Crystal, Space group, Method, Formation enthalpy [eV/atom], measured
Li₂C₂O₄, "P2₁/c, No. 14", DFT (r2SCAN), -1.71, "formation enthalpy = -1375 kJ/mol (powder, 298.15 K, solution calorimetry)"
Sr₂Br₃F₁₃, "P1̄, No. 2", PBE0, -1.91, -